Calculated properties

At the r2SCAN level, ordered AlP₀.₇₅Sb₀.₂₅ (P3m1) (remark: without LO-TO splitting) shows a highest zone-center phonon frequency of 456 cm⁻¹.
According to EAM (force field), WPd₂Ag (P4/mmm) (remark: without LO-TO splitting) has a highest zone-center phonon frequency of 187 cm⁻¹.
According to HSE06, BiNbO₄ (C2/c) (remark: without LO-TO splitting) has a highest zone-center phonon frequency of 775 cm⁻¹. As measured, BiNbO4 (Pnna) has a highest zone-centre phonon of 894 cm⁻¹ (powder, Raman scattering at room temperature).
According to HSE06, W₂NiAl₃ (R3̄m) (-3% uniaxial strain along [0001]) (remark: without LO-TO splitting) has a highest zone-center phonon frequency of 592 cm⁻¹.
At the PET-OMat-S (machine-learned potential) level, Mg4STe3 (Amm2) (remark: without LO-TO splitting) shows a highest zone-center phonon frequency of 294 cm⁻¹.
According to PBEsol, MoPt2-type VPt₂ (-2.25% biaxial strain in the (010) plane) (remark: without LO-TO splitting) has a highest zone-center phonon frequency of 235 cm⁻¹.
According to rVV10, GeSc₂Se₄ (R3m) (remark: without LO-TO splitting) has a highest zone-center phonon frequency of 273 cm⁻¹.
According to PBEsol, ordered Si₀.₅Ge₀.₅ (Amm2) (remark: without LO-TO splitting) has a highest zone-center phonon frequency of 469 cm⁻¹. Experimentally, Si0.5Ge0.5 (diamond-type random alloy, Fd-3m) has a highest zone-centre phonon of 490 cm⁻¹ (film, 300 K, Raman scattering).
According to PET-OMAD-S (machine-learned potential), TaNbPt₃ (Cmcm) (remark: without LO-TO splitting) has a highest zone-center phonon frequency of 233 cm⁻¹.
According to PET-OMAD-S (machine-learned potential), Cd2HgZnTe4 (P3m1) (+2.25% shear strain between [0001] and [11-20]) (remark: without LO-TO splitting) has a highest zone-center phonon frequency of 179 cm⁻¹.
At the PBEsol level, Mg₆Ga₃Si₂Ge (C2) (remark: without LO-TO splitting) shows a highest zone-center phonon frequency of 329 cm⁻¹.
According to LDA, Cs₂AuCl (Fm3̄m) (remark: without LO-TO splitting) has a highest zone-center phonon frequency of 104 cm⁻¹.